DFT results

Task: estimate the rev-vdW-DF2 result for HfTa2ZrSi4 [Pmm2] (-1% biaxial strain in the (001) plane).
Answer: volume per atom 17.0 Å3/atom

Q: What does GGA-PBE give for monoclinic Ag2Ni3Sn2 [C2/m, #12] (-0.75% uniaxial strain along [010])?
A: The volume per atom is 17.6 Å3/atom.

Task: estimate the GGA-PBE result for monoclinic HfTiMo2C4 [C2/m, #12].
Answer: volume per atom 10.8 Å3/atom

Q: What does GGA-PBE give for Li3PS4 [I-42m]?
A: The volume per atom is 20.0 Å3/atom.

Experimentally, unstrained AgF (Fm-3m) has a volume of 14.89 Å³/atom (diffraction).
Task: estimate the LDA result for CsCl-type AgF (+1% biaxial strain in the (001) plane).
Answer: volume per atom 12.5 Å3/atom

Measurements on unstrained Co (Fm-3m) find a volume of 11.17 Å³/atom (diffraction).
Task: estimate the GGA-PBEsol result for fcc Co (-1.2% biaxial strain in the (001) plane).
Answer: volume per atom 10.3 Å3/atom

In experiments on unstrained Li2TeO3 (C2/m), the volume is 27.53 Å³/atom (diffraction).
Q: What does PET-OMat-S (machine-learned potential) give for Li2TeO3 [Cc] (-1% biaxial strain in the (100) plane)?
A: The volume per atom is 12.8 Å3/atom.

Q: What does GGA-PBEsol give for trigonal Si3CGe2 [P3m1, #156]?
A: The volume per atom is 17.5 Å3/atom.

Task: estimate the GGA-PBE result for orthorhombic TiPdSi2 [Pmc21, #26] (-2.4% uniaxial strain along [001]).
Answer: volume per atom 14.9 Å3/atom

Q: What does rigid-ion Morse (force field) give for orthorhombic ZnTiO3 [Pna21, #33] (+1.5% biaxial strain in the (001) plane) (remark: doubtful)?
A: The volume per atom is 10.2 Å3/atom.

Task: estimate the PET-MAD-S 1.6 (machine-learned potential) result for hexagonal Cu3O2Se [P-6m2, #187] (at 2.5 GPa).
Answer: volume per atom 13.3 Å3/atom

Experiment gives Nb3Pt (Pm-3n) a volume of 16.96 Å³/atom (diffraction).
Q: What does GGA-PBEsol give for A15 Nb3Pt [Pm-3n, #223]?
A: The volume per atom is 16.9 Å3/atom.